Simulation summary

1. WCaBa2N4 in No. 70: r²SCAN with spin–orbit coupling r2SCAN band gap with spin-orbit coupling 2.29 eV
2. NbBiBa2O6 in No. 12: r²SCAN with spin–orbit coupling r2SCAN band gap with spin-orbit coupling 2.01 eV; vs experimental value: NbBiBa2O6 (double perovskite, R-3): band gap 2.8 eV (film, 300 K, UV-vis-NIR absorption)
3. FrClO4 in No. 137: r²SCAN with spin–orbit coupling r2SCAN band gap with spin-orbit coupling 6.18 eV
4. C3H5N4NaO6 in P21/c: r²SCAN with spin–orbit coupling r2SCAN band gap with spin-orbit coupling 3.68 eV
5. TiLu2O5 in No. 15: r²SCAN with spin–orbit coupling r2SCAN band gap with spin-orbit coupling 3.21 eV
6. Ba6RhN2Cl3 in C2/m: r²SCAN with spin–orbit coupling r2SCAN band gap with spin-orbit coupling 1.65 eV
7. Cd2B2O5 (cadmium pyroborate) in No. 2: r²SCAN with spin–orbit coupling r2SCAN band gap with spin-orbit coupling 3.17 eV
8. RbRhSeS in R3m: r²SCAN with spin–orbit coupling r2SCAN band gap with spin-orbit coupling 1.12 eV